With PET-OMat-S (machine-learned potential), we obtain for CuCoSe2 (space group P3m1) (remark: not the ground state) an average volume per atom of 20.1 Å^3/atom.

As measured, MgZn3O4 (alloy, P63mc) has a band gap of 3.83 eV (film, optical absorption). Calculations on MgZn3O4 (space group Pm) (+1.5% biaxial strain in the (010) plane, other dimensions held) with DFT-PBEsol yield a calculated minimum direct band gap of 0.989 eV.

Calculations on CuAl2-type FeSn2 (antiferromagnetic order between adjacent (001) planes) with WC (remark: doubtful: it includes the strain energy of another functional's geometry) yield an energy relative to the ferromagnetically initialized state of 182.3 meV per Fe atom.

With DFT-r2SCAN, we obtain for Ga2TeS (space group Fmmm) (P = 1.5 GPa) a maximum first-shell S–neighbour separation r_max of 2.295 Å and a relative volume change of -4.755 %.

With PBE+D3(BJ), we obtain for TaReS2Se2 (space group P3m1) a density of states within about 0.2 eV of the Fermi energy of 0.759 states/eV per atom.

With DFT-r2SCAN, we obtain for NbMo3S8 (space group P-6m2) (remark: doubtful: it includes the strain energy of another functional's geometry) a formation energy from the elements of -1.01 eV atom⁻¹.

With MACE-MPA-0 (machine-learned potential), we obtain for HfTiSi2 (space group P2_1/m) ((100)-plane biaxial strain: +1%) a strain energy of 3.354 meV/atom and an average in-plane stress (tensile positive) of 3.295 GPa.

Calculations on Hg2Ca2AsSb (space group P4mm) with PET-OMat-S (machine-learned potential) yield a lowest optical-branch frequency at the BZ center (negative for an imaginary mode) of 24.69 cm-1.

Calculations on corundum-type In2O3 (+2% biaxial strain parallel to (0001), zero out-of-plane strain) with PET-OMat-S+D3(BJ) (machine-learned potential) yield a strain energy of 12.52 meV/atom and an average in-plane stress (tensile positive) of 7.332 GPa.

With PET-OMAD-S (machine-learned potential), we obtain for Ga3V3N8 (space group P-6) (remark: without LO-TO splitting) a maximum zone-center phonon frequency (no LO-TO splitting) of 917 cm-1.

With WC, we obtain for ZrSi3O8 (space group R3m) (P = 1 GPa) a calculated minimum direct band gap of 4.912 eV.

With DFT-PBEsol, we obtain for ScTi3C4 (space group Cmmm) ((010)-plane biaxial strain: -3%) a density of states within about 0.2 eV of the Fermi energy of 0.248 states/eV per atom, a strain energy of 36.90 meV/atom and an average in-plane stress (tensile positive) of -19.88 GPa.

Calculations on WBiBr (space group P-6m2) with rev-vdW-DF2 yield a density of states within about 0.2 eV of the Fermi energy of 0.825 states/eV per atom.

Calculations on ScCuCr2S4 (space group P4/mmm) (P = 5 GPa) with MACE-MPA-0 (machine-learned potential) yield an average volume per atom of 15.7 Å^3/atom.

With WC, we obtain for VCoSi (space group F-43m) ((001)-plane biaxial strain: -1%) (remark: doubtful) a conduction-band effective mass of 0.29 m_0.

With PBE+D3(BJ), we obtain for Mo4S3Se2Te3 (space group Pm) a shortest S nearest-neighbour distance of 2.385 Å and a maximum first-shell S–neighbour separation r_max of 2.424 Å.